We ran r2SCAN+D4 on β-Ga2O3 (C2/m) and found that its volume per atom is 10 Å3/atom. In the lab, Ga2O3 (C2/m) shows a volume of 10.44 Å³/atom (273 K, diffraction).